Computed values

DFT-LDA run on MnCuSn intermetallic [I4mm], at 8 GPa finished: volume = 13.8 Å³/atom
rVV10 run on UPt4Ag intermetallic [F-43m] (remark: doubtful: the cells may be in different spin or electronic states, so their differences needn't come from the stated change) finished: density of states within about 0.2 eV of the Fermi level = 1.669 states/eV per atom
r2SCAN meta-GGA run on cubic TiLaO3 [Pm-3m] finished: formation energy = -3.53 eV/atom
rev-vdW-DF2 run on Na2PbBr4 (sodium lead bromide) [C2/m] (remark: doubtful: it includes the strain energy of another functional's geometry) finished: formation energy = -1.44 eV/atom
r2SCAN meta-GGA run on SrPtNi4 intermetallic [P-6m2] finished: density of states within about 0.2 eV of the Fermi level = 0.856 states/eV per atom, spin polarisation near the Fermi level = -68.53 %, largest spin moment on one atom = 0.724 μB
MS-PBEl run on Ca6VSO7 [F-43m] finished: spin polarisation near the Fermi level = 100 %, largest spin moment on one atom = 1.046 μB
MACE-MPA-0 (machine-learned potential) run on LuCoGa5 [P4/mmm] finished: volume = 16.9 Å³/atom
CHGNet 0.3.0 (machine-learned potential) run on Pb2NbIrO6 (lead niobium iridium oxide) [P4/mmm], P4/mmm order with 67% unlike pairs finished: energy relative to the Fm-3m order = 36.88 meV/atom
MACE-MPA-0 (machine-learned potential) run on Cs2Na2HfTe4 (cesium sodium hafnium telluride) [C222] finished: volume = 44.6 Å³/atom
r2SCAN meta-GGA run on cubic silver orthophosphate, +0.75% biaxial strain in the (001) plane finished: calculated band gap = 0.56 eV
vdW-DF-C09 run on ordered Mg0.5Zn0.5Se [P3m1], +4.5% uniaxial strain along [0001] finished: hole mass (harmonic mean over directions) = 0.375 m_e
r2SCAN+D3(BJ) run on C18H8N4O2 [C2/m], at 2 GPa finished: volume = 8.7 Å³/atom; vs expt.: C18H8N4O2 (C2/m) at ambient pressure: volume = 10.04 Å³/atom (296 K, diffraction)
r2SCAN+D3(BJ) run on Ti3Zr2SSe9 [P3m1], on the lattice of Hf3Zr2SSe9 finished: mean distance to the nearest neighbour = 2.620 Å, mean distance from the Ti site to its 6 nearest neighbours = 2.584 Å
DFT (PBEsol) run on Hf5Os4Co intermetallic [P4/mmm], +3% biaxial strain in the (001) plane finished: mean in-plane stress, positive in tension = 12.66 GPa
DFT (PBEsol) run on In5GaP2As4 [P4mm], at 1.5 GPa finished: density of states within about 0.4 eV of the Fermi level = 0.471 states/eV per atom
LAK run on HfCo4Al5 intermetallic [P4/mmm] (remark: doubtful: it includes the strain energy of another functional's geometry) finished: formation energy = -0.39 eV/atom
r2SCAN-L run on HfSn3S6Te2 [P3m1] (remark: doubtful: it includes the strain energy of another functional's geometry) finished: formation energy = -0.63 eV/atom
rev-vdW-DF2 run on CdCu2ZnO4 (cadmium copper zinc oxide) [Pmm2], on the lattice of MgCu2ZnO4 finished: mean distance to the nearest neighbour = 1.980 Å, mean distance from the Cd site to its 8 nearest neighbours = 2.427 Å
DFT (PBEsol) run on TaNb2Cr2N5 (tantalum niobium chromium nitride) [Imm2], at 15 GPa finished: volume = 9.3 Å³/atom
HSE06 hybrid DFT run on Ba2SiO2S2 [P21/m] finished: calculated smallest direct gap = 4.357 eV
rev-vdW-DF2 run on SbInPAs [R3m], at 1 GPa finished: density of states within about 0.2 eV of the Fermi level = 0.209 states/eV per atom, mean Fermi velocity = 4.903 10⁵ m/s
MS1 run on C14 Laves phase TiCr2, -2% biaxial strain in the (0001) plane finished: density of states within about 0.4 eV of the Fermi level = 0.743 states/eV per atom, energy relative to the unstrained cell = 11.14 meV/atom, mean in-plane stress, positive in tension = -6.499 GPa
r2SCAN meta-GGA run on Ta2W4Mo intermetallic [R-3m] finished: volume = 16.4 Å³/atom
HSE06 hybrid DFT run on SrCu3Al2 intermetallic [P6/mmm] finished: density of states within about 0.2 eV of the Fermi level = 0.387 states/eV per atom